Simulation summary

formula  symmetry  system  measured  method  remark  result
HgCdBe3Se5  No. 20  -  -  r2SCAN+rVV10  -  hydrogenic donor binding energy 26.8 meV; effective Bohr radius of a hydrogenic donor 25.1 angstrom; effective static dielectric constant seen by a point charge 10.7
Li4MgZn3N4  No. 215  -  -  r²SCAN  -  G 92 GPa; Young's modulus E 221 GPa
Ba2NbAs3  No. 62  -  -  r2SCAN+rVV10  -  B_0 43 GPa
AgHgCdTe3  No. 12  (001) surface  -  r²SCAN  -  work function φ 6.19 eV
LuSb3O9  No. 11  -  -  r²SCAN  -  B_0 159 GPa
AgAl15O24  No. 146  -  -  r²SCAN  the magnetic order is undecided  maximum local magnetic moment 0.77 μ_B; magnetization 0.07 T; energy of the lowest non-ferromagnetic order relative to the ferromagnetic state 0.0 meV per magnetic atom
Ga4Ti7O16  No. 194  -  -  r²SCAN  the magnetic order is undecided  net magnetic moment μ 0.00 Bohr magnetons per atom
Cu9Mg2GaSn4Te16  No. 81  -  -  r2SCAN+rVV10  -  net magnetic moment μ 0.00 Bohr magnetons per atom
HfTi7N8  Fm-3m  -  -  r²SCAN  -  formation energy from the elements -1.93 eV atom⁻¹
Al2Te3  No. 9  -  -  r2SCAN+rVV10  -  G 19 GPa; Young's modulus E 48 GPa
InBO3  R32  -  InBO3 (R-3c): volume 10.36 Å³/atom (296 K, diffraction)  r²SCAN  -  cell volume per atom 10.7 Å³/atom
Na2WO4  No. 227  (310) surface  -  r²SCAN  -  surface energy γ 0.60 J/m^2
NaY2Al3Hf2O12  I41/acd  -  -  an estimate of Ce³⁺'s light (r2SCAN+U ΔSCF and a learned potential's force constants, scaled to measurement)  -  predicted energy of the 5d–4f luminescence of Ce³⁺ 2.83 eV
Ba2La2FeCrTi2O12  No. 6  (11-2) surface  -  r²SCAN  -  surface energy γ 1.17 J/m^2
CoHPO3·H2O  No. 40  scheme: MBD-FI, parts: layers  -  HSE06+TS (on r2SCAN+U+rVV10's structures)  -  E_exf (HSE06+TS) 17.6 meV Å⁻²
Ba4Ti3O10  Cmce  -  -  HSE06  -  cell volume per atom 14.9 Å³/atom
TiNbN2  No. 166  (10-14) surface  -  PBEsol  -  work function φ 3.09 eV
PbNd3Sb4Se4S8  No. 1  (20-1) surface  -  r2SCAN+rVV10  -  surface energy γ 0.53 J/m^2
Hg9Cd9Zn2Te4S16  No. 3  -  -  HSE06  -  calculated direct band gap 1.07 eV; calculated band gap including spin-orbit coupling 0.96 eV
Ni3Al2Te2  No. 166  (0001) surface, NM calculation  -  PBEsol  -  surface energy γ 0.11 J/m^2
Lu2CdSe4  Imma  (013) surface  -  r2SCAN+rVV10  -  surface energy γ 0.65 J/m^2
Sc3Ta2S10  C2/m  (001) surface  -  r2SCAN+D4  -  surface energy γ 0.16 J/m^2
CsAlTa8SiTe8  No. 75  -  -  r2SCAN+rVV10  -  weighted surface energy of the Wulff shape 0.23 J/m^2; area fraction of the dominant facet family in the Wulff shape 67 %; ECS flatness 1; formation energy at a particle size of 5 nm -0.526 eV atom⁻¹
Si16C15N  No. 6  (100) surface  -  r²SCAN  -  surface energy γ 2.29 J/m^2